First-principles data

1. MnFe$_3$As$_2$ (P4mm): r2SCAN meta-GGA maximum local magnetic moment 3.81 μ_B, μ_0M_s 0.00 T, absolute DOS spin polarization at E$_F$ 0.0 %, magnetic energy difference ΔE = E$_{other}$ − E$_{FM}$ (lowest-energy other order) -51 meV per magnetic atom
2. NaLuSe$_2$ (R$\bar{3}$m): r2SCAN+rVV10 theoretical smallest direct gap 3.35 eV
3. BiIrSe$_2$S (Pnma): HSE06 hybrid DFT theoretical smallest direct gap 1.43 eV
4. LuCrB4 (Cmmm): r2SCAN meta-GGA crystal density 7.94 g/cm^3, formation energy with respect to competing phases 6 meV/atom, crystal binding energy relative to isolated atoms 6.16 eV atom⁻¹, DOS(E$_F$) 0.03 per eV per atom
5. BeSe$_2$O$_5$ (C2): diffusion Monte Carlo on cohesion (with LDA's fixed nodes) DMC atomization energy per atom 4.01 eV atom⁻¹
6. La$_2$EuMg$_3$ (P$\bar{3}$m1): r2SCAN meta-GGA crystal density 4.36 g/cm^3, formation energy with respect to competing phases 15 meV/atom, crystal binding energy relative to isolated atoms 2.63 eV atom⁻¹, DOS(E$_F$) 1.10 per eV per atom
7. Ti$_2$BO$_4$ (Fd$\bar{3}$m): DFT (PBE) E$_f$ -2.5 eV atom⁻¹
8. W$_2$Mn$_2$FeB$_5$ (Cmcm): r2SCAN meta-GGA magnetic moment 0.7 μB per atom
9. Ba$_3$Nb$_2$Tc$_2$O$_{12}$ (Amm2): r2SCAN meta-GGA theoretical smallest direct gap 1.26 eV
10. RbPoF5 (I4mm): r2SCAN meta-GGA volume 32 A^3/atom
11. BaCo$_2$O$_4$ (I$\bar{4}$): r2SCAN+U crystal density 4.66 g/cm^3, formation energy with respect to competing phases 103 meV/atom
12. K$_3$Si$_2$F$_{11}$ (I4/mmm): DFT (PBE) theoretical energy gap 6.9 eV
13. EuSO$_4$ (P4/n): r2SCAN+rVV10 volume 12 A^3/atom
14. VMoCo$_2$ (Fm$\bar{3}$m): r2SCAN meta-GGA magnetic moment 1.2 μB per atom
15. orthorhombic BiF$_3$: r2SCAN meta-GGA Bi s character of the valence band edge 26 %
16. Cr$_2$F$_7$ (Imma): r2SCAN+U exchange splitting of the conduction band minimum 1.49 eV
17. ZrPtSn (F$\bar{4}$3m): r2SCAN+rVV10 volume 21 A^3/atom
18. LiMnVI$_6$ (P312), double counting: following, kelvin: 600: PBEsol+DMFT at 600 K, paramagnetic DMFT long-time local moment along one axis in the paramagnetic state, maximum over sites 4.8 μ_B, maximum instantaneous local moment along a single axis (DMFT) 4.84 μ_B
19. CsMgAuSe$_2$ (Cccm): HSE06, on r2SCAN's cells dE_g/dP (HSE06) -182.2 meV per GPa
20. Sb$_2$O$_3$ (P2$_1$/c): r2SCAN meta-GGA volume 18 A^3/atom; vs expt.: Sb2O3 (Fd-3m): volume = 17.10 Å³/atom (diffraction)
21. t-LiFeO$_2$ (Pna2$_1$): r2SCAN meta-GGA crystal density 3.60 g/cm^3, formation energy with respect to competing phases -71 meV/atom, crystal binding energy relative to isolated atoms 4.91 eV atom⁻¹; vs expt.: LiFeO2 (cubic, Fm-3m): density = 4.368 g/cm³ (single crystal)
22. ZrNb2Si6 (C222): DFT (PBE) shear modulus G 127 GPa, modulus of elasticity 301 GPa
23. Ca$_6$NiZnSn (Immm): r2SCAN meta-GGA volume 29 A^3/atom
24. LaCdPO (R-3m): HSE06 hybrid DFT E$_f$ -1.9 eV atom⁻¹